| Formula | Symmetry | Case | Method | Remark | Result | measured |
|---|---|---|---|---|---|---|
| Sr2AgCuAs2 | No. 187 | - | MS1 | - | calculated band gap 0.00 eV | - |
| α-WO3 | No. 130 | +1.5% [110] uniaxial strain | DFT-HSE06 | - | calculated minimum vertical band gap 1.747 eV; E_strain 2.568 meV per atom; stress along the uniaxial loading direction (positive for tension) 5.140 GPa | unstrained WO3 (P21/c): smallest direct gap = 3.5 eV (direct optical gap, photoelectrochemical) |
| Li2MgZnBi2 | No. 115 | constrained to the Li2MgZnSb2 lattice | BLYP | - | lowest Γ-point phonon frequency excluding acoustic modes (imaginary reported as negative) 33.11 cm^-1 | - |
| Ca2P | I41/amd | - | DFT-r2SCAN | - | density of states within about 0.2 eV of the Fermi energy 0.884 states/eV per atom; orientationally averaged unscreened plasma frequency 1.520 eV; ħω_p,ab 1.425 eV; c-axis Drude plasma frequency 1.696 eV; direction-averaged ρλ 36.45 10⁻¹⁶ Ω m²; basal-plane ρλ 38.33 10⁻¹⁶ Ω m² | - |
| CaB2S4 | No. 66 | - | DFT-PBEsol | - | lowest Γ-point phonon frequency excluding acoustic modes (imaginary reported as negative) 90.00 cm^-1; average electronic part of the relative permittivity 5.584; long-wavelength index of refraction (isotropic average) 2.363 | - |
| Al4CN2O | I-42m | at 3 GPa | PET-OMAD-S (machine-learned potential) | - | average κL at 300 K 98.13 W/m-K; κ_lat ⊥ c at 300 K 99.25 W/m-K; lattice thermal conductivity parallel to c (300 K) 95.89 W/m-K; κl,avg (300 K, no isotope scattering) 98.28 W/m-K | - |
| K2PbGeBr6 | No. 146 | - | DFT-HSE06 | - | volume per atom 37.6 Å3/atom | - |
| LuSbSe | I4/mmm | - | rev-vdW-DF2 | - | volume per atom 24.8 Å3/atom | - |
| Ni5SiAs | No. 123 | +0.5% [001] uniaxial strain | DFT-r2SCAN | - | cell parameter a 3.575 angstrom; c-axis length 6.341 angstrom; volumetric mass density 8.123 g/cm3; mean nearest-neighbour distance 2.371 angstrom; smallest first-neighbour distance of nickel 2.346 angstrom; distance from nickel to the furthest atom in its first coordination sphere 2.528 angstrom | - |
| Mg3CdZn2O6 | No. 156 | - | DFT-PBEsol | - | conduction-band effective mass 0.28 m₀ | - |
| Ba2SrMgO | P4/mmm | - | LAK | - | density of states within about 0.4 eV of the Fermi energy 0.738 states/eV per atom | - |
| Na2In2SiGe3O12 | No. 1 | - | DFT-HSE06 | - | calculated minimum vertical band gap 4.783 eV | - |
| WC-type RuB | - | (11-20) plane strained biaxially by +3.6% | DFT-PBEsol | - | lowest Γ-point phonon frequency excluding acoustic modes (imaginary reported as negative) 480.7 cm^-1 | - |
| TiNb2N | P4/nmm | - | PET-OMat-S (machine-learned potential) | - | VRH shear modulus G 47.53 GPa; E_Hill 131.7 GPa; elastic stiffness constant C11 275.2 GPa; elastic stiffness constant C12 124.2 GPa; elastic stiffness constant C13 159.8 GPa; elastic stiffness constant C33 293.3 GPa | - |
| HfZrCS | No. 160 | - | SevenNet-0 (machine-learned potential) | - | E_f -1.35 eV atom⁻¹ | - |
| NaSrAs | No. 216 | - | PET-MAD-S 1.6 (machine-learned potential) | - | VRH shear modulus G 17.71 GPa; E_Hill 44.71 GPa; elastic stiffness constant C11 63.32 GPa; elastic stiffness constant C12 15.36 GPa; elastic stiffness constant C44 14.43 GPa; ν (Hill average) 0.262 | - |
| In4BiSb3 | I4mm | at 0.5 GPa | DFT-PBEsol | doubtful: it relaxed to a cell whose proportions differ from the given one's by over 8% | density of states within about 0.2 eV of the Fermi energy 0.290 states/eV per atom | - |
| Sr2Si3GeO10 | No. 2 | - | vdW-DF-cx | doubtful: it includes the strain energy of another functional's geometry | E_f -2.82 eV atom⁻¹ | - |
| B11 AgTi | P4/nmm | - | DFT-r2SCAN | - | volume per atom 17.1 Å3/atom | AgTi (P4/mmm): volume = 17.17 Å³/atom (diffraction) |
| AgAl6 | No. 12 | constrained to the CuAl6 lattice | BEEF-vdW | - | density of states within about 0.2 eV of the Fermi energy 0.395 states/eV per atom | - |
| V4InSnC2 | P-6m2 | - | DFT-PBEsol | - | bulk elastic modulus 170 GPa | - |
| PdSb2 | No. 225 | - | SevenNet-l3i5 (machine-learned potential) | - | E_f -0.24 eV atom⁻¹ | - |
| In4Ga3P2As5 | No. 160 | - | HSE12+SOC | - | calculated band gap 0.57 eV | - |
| SrLaTi2O6 | No. 121 | - | DFT-PBEsol | - | volume per atom 11.8 Å3/atom | - |
| CaIrMnSi2 | I-4m2 | - | PET-OMat-S (machine-learned potential) | - | elastic stiffness constant C44 74.94 GPa; ν (Hill average) 0.252; vL (polycrystal) 5.453 km s⁻¹; polycrystalline transverse sound velocity 3.139 km s⁻¹; Debye temperature derived from elastic moduli 406.7 K | - |
| Hf2Ti3Mn | No. 166 | - | MACE-MPA-0 (machine-learned potential) | - | elastic stiffness constant C44 43.02 GPa; ν (Hill average) 0.345; vL (polycrystal) 4.845 km s⁻¹; polycrystalline transverse sound velocity 2.355 km s⁻¹; Debye temperature derived from elastic moduli 304.5 K | - |
| SiGeO4 | Cc | - | DFT-r2SCAN | doubtful: two programs disagree under PBEsol | mean nearest-neighbour distance 1.638 angstrom | - |
| SrW2O6 | C2/m | -1.5% biaxial strain in the (001) plane | HISS+SOC | - | calculated minimum vertical band gap 3.110 eV; E_strain 6.536 meV per atom; mean in-plane stress σ∥ (positive = tensile) -5.126 GPa | - |
| RbPBr6 | No. 12 | (001) plane strained biaxially by -1.5% | TPSSh | - | calculated minimum vertical band gap 1.497 eV | - |
| MgLa4Ga | No. 123 | - | PET-MAD-S 1.6 (machine-learned potential) | - | E_f -0.24 eV atom⁻¹ | - |
| SnS | P3m1 | -0.75% biaxial strain in the (0001) plane | PBEsol on HSE06 bands + spin-orbit coupling | - | spherically averaged electron mobility μn (300 K) 107.4 cm²/Vs; 300 K electron mobility averaged within the strain plane 120.9 cm²/Vs; electron mobility perpendicular to the strained plane at 300 K 80.33 cm²/Vs; isotropically averaged hole mobility (T = 300 K) 55.93 cm²/Vs; average hole mobility in the strained plane at 300 K 27.08 cm²/Vs; μh (300 K, perpendicular to the strained plane) 113.6 cm²/Vs | SnS (Pnma): hole mobility = 90 cm²/(V s) (single crystal, 1e+18 carriers per cm³, 300 K, p-type); unstrained SnS (orthorhombic, Pnma): electron mobility = 13 cm²/(V s) |
| Ga2AsP | No. 115 | superlattice, 3/3 stacking | DFT-PBEsol | - | calculated band gap 1.02 eV | GaP0.5As0.5 (alloy, F-43m): band gap = 2.05 eV |